Calculated properties

zinc telluride (ZnTe) (space group F-43m, cubic), +3% [111] uniaxial strain
functional: PBE+D3
cell volume per atom: 29 A^3/atom
observed: unstrained ZnTe (F-43m): volume 28.22 Å³/atom (diffraction)

ordered Mg₀.₅Zn₀.₅O (space group R-3m, rhombohedral)
functional: PET-OMAD-S (machine-learned potential)
cell volume per atom: 10 A^3/atom